Task: estimate the PET-OMat-S (machine-learned potential) result for spinel MgGa2O4.
Answer: mean lattice thermal conductivity at 300 K 17.04 W/(m K) and mean lattice thermal conductivity at 300 K with a single isotope of each element 17.23 W/(m K)
When it is measured, the thermal conductivity is 16.26 W/(m K) (spinel, single crystal, 298 K).

Q: What does LDA give for TiMoNiAu [P4mm]?
A: The calculated band gap is 0.00 eV.

Task: estimate the evGW@r2SCAN result for Ca2In2Se5 [P-3m1].
Answer: calculated smallest direct gap 1.651 eV

Task: estimate the LDA result for monoclinic SrMg2Zn2 [C2/m].
Answer: density of states within about 0.2 eV of the Fermi level 0.627 states/eV per atom

Q: What does GGA-PBEsol give for Ca3PI3 [Pm] (on the lattice of Cd3PI3) (remark: without LO-TO splitting)?
A: The highest zone-center phonon is 328 cm⁻¹.

Task: estimate the r2SCANh result for MgHg2Zn3S6 [P3m1].
Answer: volume 22.1 Å³ per atom

Q: What does optB86b-vdW give for orthorhombic SrHfO3 [Cmcm] (+3% biaxial strain in the (010) plane)?
A: The calculated smallest direct gap is 3.699 eV.
In experiments on SrHfO3 (Pnma), the band gap is 6.1 eV (film, spectroscopic ellipsometry).

Q: What does AM05 give for orthorhombic RuNi [Pmmn]?
A: The density of states within about 0.2 eV of the Fermi level is 1.071 states/eV per atom and the mean Fermi velocity is 3.448 10⁵ m/s.

Q: What does PET-OMat-S (machine-learned potential) give for rhombohedral RuCuAl2 [R3m]?
A: The lowest optical phonon at the zone centre (negative if imaginary) is 101.9 cm⁻¹.

Q: What does SevenNet-l3i5 (machine-learned potential) give for rhombohedral Ba2SrH3O3Br3 [R3]?
A: The volume is 22.1 Å³ per atom.

Q: What does PET-OMAD-S (machine-learned potential) give for rhombohedral SnSi6C7 [R3m]?
A: The shear modulus (Hill average) is 149.0 GPa, the Young's modulus (Hill average) is 357.1 GPa, the elastic constant C11 is 418.3 GPa, the elastic constant C12 is 109.1 GPa, the elastic constant C13 is 58.69 GPa and the elastic constant C33 is 487.7 GPa.

Task: estimate the rSCAN result for B2NP [Pmc21] (remark: doubtful).
Answer: electron effective mass 0.28 electron masses

Task: estimate the r²SCAN result for trigonal Ta4NbMoC3 [P3m1].
Answer: resistivity from phonons at 300 K (in the basal plane) 19.99 μΩ cm, resistivity from phonons at 300 K (along c) 14.38 μΩ cm, electron-phonon coupling constant λ 0.227 and electrons' mean free path at 300 K 13.08 nm

Task: estimate the HSE result for MgCd3O4 [Cmmm].
Answer: formation energy -1.42 eV per atom

Q: What does DD-r2SCANH give for orthorhombic Ca3CdO4 [Pmmm] (-1% biaxial strain in the (001) plane)?
A: The calculated band gap is 4.88 eV.

Task: estimate the HSE result for NiSn [P6/mmm].
Answer: calculated band gap 0.00 eV

Q: What does GGA-PBEsol give for AuInI4 [I-4]?
A: The lowest optical phonon at the zone centre (negative if imaginary) is 20.11 cm⁻¹.

Q: What does GGA-PBEsol give for monoclinic CaIn2SiGe [C2/m]?
A: The density is 5.122 g/cm³, the mean distance to the nearest neighbour is 2.743 Å, the lattice constant a is 16.20 Å, the lattice constant b is 4.414 Å, the lattice constant c is 7.608 Å and the β of the conventional cell is 118.0 °.

Task: estimate the r²SCAN result for hexagonal NiCu [P-6m2].
Answer: density 9.338 g/cm³, mean distance to the nearest neighbour 2.470 Å, lattice constant a 2.470 Å, lattice constant c 4.112 Å and mean distance from the Ni site to its 12 nearest neighbours 2.486 Å

Q: What does PET-OMAD-S (machine-learned potential) give for orthorhombic AuCu [Pmmn] (remark: without LO-TO splitting)?
A: The highest zone-center phonon is 206 cm⁻¹.

Q: What does r²SCAN give for hexagonal HfZr2 [P6/mmm]?
A: The lattice constant a is 5.009 Å, the lattice constant c is 3.127 Å, the density is 8.822 g/cm³ and the mean distance to the nearest neighbour is 2.970 Å.

Q: What does GGA-PBEsol give for tetragonal Zn4OTeS2 [P-42m]?
A: The volume is 19.0 Å³ per atom.

Task: estimate the LDA result for trigonal WHfNbO6 [P312] (on the lattice of WHfTiO6).
Answer: density of states within about 0.2 eV of the Fermi level 0.748 states/eV per atom

Task: estimate the HSE result for hexagonal InGaSb [P63/mmc] (remark: doubtful: the cell and its end members may not have kept one structure).
Answer: energy of mixing from In2Sb and Ga2Sb in the P63/mmc structure 21.42 meV/atom

Q: What does GGA-PBEsol give for trigonal MnCdZnO3 [P-3m1] (on the lattice of MgCdZnO3)?
A: The density of states within about 0.4 eV of the Fermi level is 0.257 states/eV per atom, the spin polarisation near the Fermi level is 89.70 % and the largest spin moment on one atom is 4.199 μB.

Task: estimate the GGA-PBEsol result for orthorhombic MgAg3 [Pmmm].
Answer: phonon-limited resistivity at 300 K 3.4 μΩ cm

Task: estimate the r²SCAN result for Si7C [P-4m2] (-2.4% biaxial strain in the (110) plane).
Answer: volume 16.8 Å³ per atom

Q: What does BEEF-vdW give for orthorhombic ZrSiC2 [Pmn21]?
A: The calculated band gap is 0.00 eV.

Task: estimate the HSE result for brookite TiO2 [Pbca] (+0.8% uniaxial strain along [001]).
Answer: calculated smallest direct gap 3.884 eV
Experiment gives unstrained TiO2 (brookite, Pbca) a band gap of 3.2 eV (approximate).

Task: estimate the HSE result for monoclinic MgAgGaTe3 [Cm].
Answer: formation energy -0.59 eV per atom

Task: estimate the GGA-PBEsol result for CdZnTe2 [Pmm2].
Answer: lowest optical phonon at the zone centre (negative if imaginary) 27.76 cm⁻¹

Task: estimate the GGA-PBEsol result for tetragonal YNbO4 [I41/a] (-0.75% uniaxial strain along [001]).
Answer: energy relative to the unstrained cell 0.408 meV/atom and uniaxial stress, positive in tension -1.444 GPa